compound & symmetry & method & E$_{f}$ [eV/atom] & observed \\
\hline
orthorhombic AlNi$_{2}$Lu$_{2}$ & Immm & DFT-r2SCAN & -0.58 & - \\
O3-type CrNaO$_{2}$ & - & r2SCAN+U & -2.27 & formation enthalpy -876.5 kJ/mol (298 K, Kubaschewski's thermochemical tables) \\
tetragonal Al$_{5}$LiS$_{8}$ & P-42m & DFT-r2SCAN & -1.30 & - \\
LaNiSn3 & I4mm & r2SCAN+rVV10 & -0.56 & - \\
orthorhombic RhFeO$_{4}$ & Cmmm & DFT-r2SCAN & -1.13 & - \\
Rh2MnSb & I4/mmm & DFT-r2SCAN & -0.50 & - \\
FeB-type MnB & - & DFT-r2SCAN & -0.47 & formation enthalpy -75.3 kJ/mol (298 K) \\
B20 RuGe & P213 & DFT-HSE06 & -0.46 & - \\